[PBEsol] MgSTe3Zn3 (Pm): Debye characteristic temperature from elastic data = 229.7 K
[MACE-MPA-0 (machine-learned potential)] wolframite-type InO4V: mean atomic volume = 11.5 A^3/atom; vs observed: InO4V (Cmcm): volume 13.53 Å³/atom (diffraction)